Simulation summary

| crystal | symmetry | system | measured | theory | remark | result |
|---|---|---|---|---|---|---|
| tetragonal SnMgO2 | No. 99 | - | - | vdW-DF | - | atomic volume 19.8 Å^3/atom |
| rhombohedral Fe2CoPd | No. 166 | at the lattice parameters of Fe2CoNi | - | PBEsol | doubtful | spin polarisation of the electronic states near the Fermi level 20.91 % |
| trigonal SrAs2O6 | No. 162 | at a pressure of 2 GPa | - | LDA | without LO-TO splitting | highest phonon wavenumber at q = 0 (without LO–TO splitting) 754 cm-1 |
| trigonal Al3AsSb2 | No. 156 | +3% biaxial strain parallel to (11-20), zero out-of-plane strain | - | PET-MAD-S 1.6+D3(BJ) (machine-learned potential) | without LO-TO splitting | highest phonon wavenumber at q = 0 (without LO–TO splitting) 337 cm-1 |
| PbFCl-type YOCl | - | - | a = 3.895, c = 6.584 Å (powder X-ray diffraction) | PBE | - | length of lattice vector a 3.909 Å; unit-cell parameter c 6.757 Å; ρ 4.515 g/cc; average nearest-neighbor distance 2.531 Å |
| rhombohedral Mn3Co3S8 | No. 166 | (0001) in-plane biaxial strain of +1.2% | - | PBE | - | length of lattice vector a 6.805 Å; unit-cell parameter c 16.49 Å; ρ 4.504 g/cc; average nearest-neighbor distance 2.215 Å; minimum first-shell coordination distance d_min of Mn 2.357 Å; d_max from Mn to its first coordination shell 2.364 Å |
| Zr3Si3N8 | R3 | +0.8% uniaxial strain along [0001] | - | PBE | - | length of lattice vector a 9.276 Å; unit-cell parameter c 6.801 Å; ρ 4.620 g/cc; average nearest-neighbor distance 1.816 Å; minimum first-shell coordination distance d_min of N 1.714 Å; d_max from N to its first coordination shell 1.984 Å |
| rhombohedral AlBNAs | No. 160 | - | - | SCAN | - | hole eff. mass (directional harmonic avg.) 0.301 m0 |
| Mo6C5 | C2/m | +0.8% biaxial strain in the (001) plane | - | PBE | - | electronic density of states near the Fermi level (within about 0.4 eV) 0.605 states/eV per atom; strain energy 1.406 meV/atom; average in-plane stress (tensile positive) 2.448 GPa |
| BaCuCoAs2 | I-4m2 | -3% biaxial strain in the (001) plane | - | PBE | - | relative change in the (001) interplanar spacing 4.470 % |
| orthorhombic ordered Hg0.5Cd0.5Se0.5Te0.5 | No. 25 | - | - | SevenNet-l3i5 (machine-learned potential) | without LO-TO splitting | highest phonon wavenumber at q = 0 (without LO–TO splitting) 161 cm-1 |
| tetragonal PbZrO3 | No. 99 | at the lattice parameters of PbTiO3 | - | rev-vdW-DF2 | - | computed bandgap energy 2.21 eV |
| Sn2Ge3Se3Te2 | R3m | - | - | PBE | - | lowest optical phonon frequency at Γ (imaginary shown as negative) 26.43 cm-1 |
| rhombohedral GaP | No. 166 | - | GaP (sphalerite, F-43m): band gap = 2.24 eV (298 K) | HSE06 | - | computed bandgap energy 1.54 eV |
| ZrTaTi2Si4 | Pmm2 | at 12 GPa | - | PET-OMat-S (machine-learned potential) | - | atomic volume 14.8 Å^3/atom |
| cubic CuNi2O4 | No. 227 | - | - | PBEsol | - | net spin moment 0.11 μB per atom |
| NiO | - | nanosheet | - | PBEsol | - | electronic density of states near the Fermi level (within about 0.4 eV) 0.967 states/eV per atom; spin polarisation of the electronic states near the Fermi level -48.86 %; maximum local spin moment 0.836 μ_B |
| layered hexagonal AlN | - | - | AlN (phase not stated): band gap = 6.2 eV (298 K, second group's measurement, ±0.1 eV, optical absorption) | PBEsol | - | computed bandgap energy 3.34 eV |
| monoclinic ordered W0.5Mo0.5O3 | No. 4 | -1.5% uniaxial strain parallel to [010] | - | PET-OMAD-S (machine-learned potential) | - | atomic volume 13.6 Å^3/atom |
| orthorhombic ordered Sn0.5Si0.5O2 | No. 65 | - | - | LDA | without LO-TO splitting | highest phonon wavenumber at q = 0 (without LO–TO splitting) 843 cm-1 |
| GaAlN2 | R-3m | at 6 GPa | - | rSCAN | - | computed minimum vertical band gap 3.708 eV |
| trigonal PbHgSe2 | No. 156 | - | - | PET-MAD-S 1.6 (machine-learned potential) | without LO-TO splitting | highest phonon wavenumber at q = 0 (without LO–TO splitting) 167 cm-1 |
| orthorhombic ordered SnS0.5Se0.5 | No. 38 | at a pressure of 0.5 GPa | - | rVV10 | - | computed minimum vertical band gap 0.478 eV |
| trigonal W2MoO9 | No. 164 | +1.6% axial strain along [0001] at fixed cross-section | - | PBEsol | - | strain energy 3.219 meV/atom; σ_uniaxial (tensile > 0) 5.136 GPa |